IrFeReTi in P4mm by DFT-LDA → density 15.09 g cm⁻³, nearest-neighbor distance averaged over all atoms 2.494 Å, lattice parameter a 2.894 Å, lattice constant c 6.332 Å, mean distance d_avg of the 14 nearest atoms from the Ir site 2.795 Å
BiSbS3, 2D sheet by GGA-PBE → in-plane ⟨Y_2D⟩ 69.54 N/m
MoW3Se7Te in P3m1 by GFN1-xTB (tight binding) → m_h* (harmonic average over directions) 0.851 m_0, Hill-averaged shear modulus G_H 40.21 GPa, isotropic Young's modulus in the Voigt–Reuss–Hill (VRH) scheme 97.36 GPa, elastic stiffness c11 172.1 GPa, elastic stiffness c12 16.04 GPa
NbBiPb2O6 in Pmm2 by r²SCAN+rVV10 (remark: doubtful) → m_h* (harmonic average over directions) 1.406 m_0
tin monoxide, 2D sheet, uniaxial strain ε_xx = -3%, x ∥ shortest lattice vector by HSE06@PBE → E_vac − E_CBM 2.20 eV
α-Zr in P63/mmc by GGA-PBE (remark: doubtful) → average volume per atom 23.3 Å^3/atom; vs experiment: volume 23.28 Å³/atom (diffraction)
MnCo3Fe4 in Cmmm by GGA-PBE → E_form -0.01 eV/atom
Ti2Ta2VZrC6 in P3m1, under biaxial strain of -3% in the (0001) plane, other dimensions fixed by GGA-PBE → calculated electronic band gap 0.00 eV
Ca4ScFe in Pnma by GGA-PBE → maximum local spin moment 1.110 μB
ordered WGe0.5Si1.5 in C2/m by SevenNet-0 (machine-learned potential) → average volume per atom 14.1 Å^3/atom
AlGa5P4As2 in P3m1, +1.6% axial strain along [11-20] at fixed cross-section by HSE06@PBE → calculated minimum vertical band gap 1.406 eV
germanium selenide, 2D sheet, under an in-plane biaxial strain of +1.5% by revPBE → calculated electronic band gap 0.61 eV
Ruddlesden-Popper strontium orthotitanate, under 4 GPa pressure by GGA-PBE → average volume per atom 13.5 Å^3/atom; vs experiment: Sr2TiO4 (I4/mmm) at ambient pressure: volume 13.58 Å³/atom (diffraction)
Ge7C in Pmn2_1 by GFN1-xTB (tight binding) → average volume per atom 21.3 Å^3/atom
cubic silver oxide in Pn-3m by PBE+D3 → lowest optical phonon frequency at Γ (imaginary shown as negative) 35.42 cm⁻¹
Sn2In2Ag in I4mm by PW91 → density of states within about 0.2 eV of the Fermi energy 0.453 states/eV per atom
ordered In0.6Al0.4Sb in C2, keeping the Ga3Al2Sb5 lattice by r²SCAN → electron effective mass 0.27 m_0
BiLaK in I4/mmm, under +6.75% shear between [001] and [100] by GGA-PBE → calculated electronic band gap 0.00 eV
Bi3Sb in Cm, +1.5% uniaxial strain along [100] by GGA-PBE → longest Sb–X distance (X = first-shell neighbor) 3.036 Å
ordered Hf0.5Ti0.5O2 in Pc, -1% uniaxial deformation along [100] by GGA-PBE → lattice parameter a 4.927 Å, cell length b 5.002 Å, lattice constant c 5.379 Å, density 7.320 g cm⁻³, nearest-neighbor distance averaged over all atoms 1.920 Å, minimum first-shell distance around O 1.842 Å; vs experiment: unstrained Hf0.5Ti0.5O2 (Pbcn): density 7.21 g/cm³
YbBa2SbO6 in Fm-3m by GGA-PBE (remark: 4f levels left out) → Hill-averaged shear modulus G_H 86.05 GPa, isotropic Young's modulus in the Voigt–Reuss–Hill (VRH) scheme 212.8 GPa, elastic stiffness c11 262.5 GPa, elastic stiffness c12 70.80 GPa, elastic stiffness c44 80.08 GPa
NaSb in P63/mmc, started as wurtzite by PET-OMat-S (machine-learned potential) → E_form 0.31 eV/atom; vs experiment: NaSb (P21/c): formation enthalpy -66.2 kJ/mol, or -0.343 eV per atom (at 298 K)
ThAu in Cmcm, on the lattice of ThRh by GGA-PBEsol → density of states within about 0.2 eV of the Fermi energy 0.914 states/eV per atom, mean magnitude of the group velocity on the Fermi surface 4.048 10⁵ m/s
ReMoS2Te2 in P3m1, -0.8% uniaxial deformation along [0001] by PBE+D3(BJ) → density of states within about 0.2 eV of the Fermi energy 0.429 states/eV per atom, energy relative to the unstrained structure 0.318 meV per atom, σ (uniaxial, tension positive) -0.600 GPa